First-principles data

C2 Co1 Ti4 (Cmcm, orthorhombic) | r2SCAN | formation energy -0.67 eV atom⁻¹
Cl1 O3 Sm1 Ti1 (C2/m, monoclinic) | HSE06 (remark: 4f levels left out) | computed min. direct gap 5.00 eV
Ag1 P1 S4 Zn1 (I-4, tetragonal) | r2SCAN | atomic volume 22.2 Å3/atom [measured: Ag1 P1 S4 Zn1 (Pna21): volume 20.59 Å³/atom (diffraction)]
Al1 Ga1 La1 Pt2 (P4/nmm, tetragonal) | r2SCAN | formation energy -1.14 eV atom⁻¹
Cs1 Mg1 Sb1 Te3 (Cmc21, orthorhombic) | r2SCAN+rVV10 | minimum magnesium–tellurium bond distance d_min 2.77 angstrom | minimum antimony–tellurium bond distance d_min 2.91 angstrom | minimum cesium–tellurium bond distance d_min 3.83 angstrom
Al1 Fe1 Ir2 (Fm-3m, cubic) | r2SCAN | saturation magnetic polarisation J_s 0.98 T | P(E_F) -72 %
Ba8 Bi3 Sb2 (Cmmm, orthorhombic) | r2SCAN+rVV10 | formation energy -1.12 eV atom⁻¹
Cr1 Hf2 Si2 (C2/m, monoclinic) | r2SCAN | formation energy -0.66 eV atom⁻¹
Pd1 Sb2 Y6 (P-62m, hexagonal) | r2SCAN+rVV10 | ρλ product along the least favorable axis 71.9 ×10⁻¹⁶ Ω m² | transport spin polarization P_t 57 %
Cu1 F1 Se1 (P2/m, monoclinic) | HSE06 | computed E_g 0.00 eV
Cs2Hg2SnI4 (I4/mmm) | r2SCAN+rVV10 | reflectance at 450 nm 24 % | reflectance at 550 nm 27 % | reflectance at 633 nm 28 % | reflectance at 650 nm 27 %
Ca1 F6 U1 (Fm-3m, cubic) | r2SCAN+U | magnetic moment at the U site 1.67 μ_B
La1 Ni1 P2 Ru1 (I-4m2, tetragonal) | r2SCAN | CIELAB lightness L* 74 | CIE 1976 a* coordinate 1 | b* value 3 | chroma in the CIE L*a*b* colour space 3
Cd1 F6 K2 Pb1 (P21/c, monoclinic) | r2SCAN | number of electrons in occupied 4d states per Cd atom 9.9 | band center ε_4d − E_VBM of occupied Cd states -5.96 eV | number of electrons in occupied 2p states per F atom 5.7 | band center ε_2p − E_VBM of occupied F states -2.74 eV
Al3 La5 Mg1 (P63/mcm, hexagonal) | r2SCAN | CIELAB lightness L* 83 | CIE 1976 a* coordinate -1 | b* value 0.00 | chroma in the CIE L*a*b* colour space 1
Bi4 Hf3 Pt4 (I-42m, tetragonal) | HSE06 | computed min. direct gap 0.74 eV | computed band gap with SOC 0.47 eV | computed lowest direct bandgap including spin-orbit interaction 0.61 eV